DFT results

- ordered BaHf0.5Zr0.5F6 in C222, No. 21, biaxial ε∥ = +0.5%, (100) plane: CHGNet 0.3.0 (machine-learned potential) mean atomic volume 15.7 Å3/atom
- Au2InSn2 in P63/mmc, No. 194: GGA-PBEsol mean atomic volume 23.4 Å3/atom
- C10H8Br2Cl2N2Pt in P-1, No. 2, pressurized to 4 GPa: HSE06+D3(BJ) mean atomic volume 10.8 Å3/atom [lab value: C10H8Br2Cl2N2Pt (P-1) at ambient pressure: volume = 13.07 Å³/atom (150 K, diffraction)]
- P2S2Se in R-3m, No. 166: r2SCAN+D3(BJ) mean atomic volume 18.9 Å3/atom
- Ni6InSn2 in C2/m, No. 12: GGA-PBEsol mean atomic volume 13.7 Å3/atom
- CaYB2O6 in R-3, No. 148: SevenNet-0 (machine-learned potential) mean atomic volume 12.6 Å3/atom
- CdAl4P4S in R3m: r²SCAN mean atomic volume 21.2 Å3/atom
- BaLaPd2P2 in P-3m1, No. 164, biaxial ε∥ = -1.2%, (0001) plane: GGA-PBEsol mean atomic volume 21.6 Å3/atom
- MgPd3Cu2 in P-3m1, No. 164, biaxial ε∥ = +4.5%, (10-10) plane: r²SCAN mean atomic volume 14.6 Å3/atom
- ordered Ba0.5Sr0.5Al2S4 in C222, No. 21, biaxial ε∥ = +2%, (100) plane: PET-MAD-S 1.6 (machine-learned potential) mean atomic volume 25.6 Å3/atom
- Lu4CO3 in Cmmm: r²SCAN mean atomic volume 13.3 Å3/atom
- MgV2O5 in Cmcm, No. 63, +1.2% axial strain in the [001] direction: PET-OMat-S (machine-learned potential) mean atomic volume 13.3 Å3/atom
- TaCo2 in Fd-3m, No. 227, biaxial ε∥ = -0.75%, (001) plane: GGA-PBEsol mean atomic volume 12.1 Å3/atom [lab value: unstrained TaCo2 (Fd-3m): volume = 12.59 Å³/atom (diffraction)]
- ordered Ga1.5Al1.5P2N in P3m1, No. 156, biaxial ε∥ = -3.6%, (11-20) plane: PET-OMat-S+D3(BJ) (machine-learned potential) mean atomic volume 16.0 Å3/atom
- Mg2CdCu4O7 in R3m, No. 160: GGA-PBEsol mean atomic volume 11.9 Å3/atom
- C12H12S4 in P21/c, No. 14, pressurized to 2 GPa: MACE-MPA-0+D3(BJ) (machine-learned potential) mean atomic volume 9.6 Å3/atom [lab value: C12H12S4 (P21/c) at ambient pressure: volume = 10.66 Å³/atom (296 K, diffraction)]
- WMn2Ge in P4/mmm, No. 123, biaxial ε∥ = +0.75%, (001) plane: GGA-PBEsol mean atomic volume 12.5 Å3/atom
- C5H5BO4 in P21/c, No. 14, biaxial ε∥ = -1.2%, (001) plane: HSE06+D3(BJ) mean atomic volume 9.8 Å3/atom [lab value: unstrained C5H5BO4 (P21/c): volume = 10.04 Å³/atom (100 K, diffraction)]
- CoAuInSb in Pm, No. 6, Pm-type order, 50% pairs of dissimilar atoms: r²SCAN mean atomic volume 19.9 Å3/atom
- TiCo2IrSi5 in P3m1, No. 156, biaxial ε∥ = +1%, (0001) plane: optB88-vdW mean atomic volume 14.5 Å3/atom
- Ti2FeAuCo2Al2 in P-4m2, No. 115, biaxial ε∥ = -0.75%, (001) plane: SevenNet-l3i5 (machine-learned potential) (remark: doubtful: it relaxed to a cell whose proportions differ from the given one's by over 8%) mean atomic volume 13.3 Å3/atom
- C14H8S6 in P21/c: rVV10 (remark: doubtful: the cell isn't fully relaxed) mean atomic volume 12.8 Å3/atom [lab value: volume = 13.42 Å³/atom (298 K, diffraction)]
- Ca2ZnO2I2 in C2/m: GGA-PBEsol mean atomic volume 21.9 Å3/atom
- Ba3La4O9 in R3: MACE-MPA-0 (machine-learned potential) mean atomic volume 20.1 Å3/atom
- ordered BaYO2I0.5Br0.5 in P4mm, No. 99: SevenNet-0 (machine-learned potential) mean atomic volume 23.9 Å3/atom
- HfZrTaNbSn2 in Ama2: GGA-PBEsol mean atomic volume 20.5 Å3/atom
- Zr2Se3 in R-3, No. 148: GGA-PBEsol mean atomic volume 22.6 Å3/atom
- BaSc4O7 in Pmmn: r²SCAN mean atomic volume 15.3 Å3/atom
- ordered CdS0.5Te0.5 in R3m, No. 160: GGA-PBEsol mean atomic volume 29.3 Å3/atom
- Au3Ag7 in C2/m, No. 12: r²SCAN mean atomic volume 17.3 Å3/atom
- Al3IrO in R-3c, No. 167: GGA-PBEsol mean atomic volume 12.8 Å3/atom
- ordered Ti0.5Zr1.5Si0.5Ge0.5 in P-6m2, No. 187: MACE-MPA-0 (machine-learned potential) mean atomic volume 18.2 Å3/atom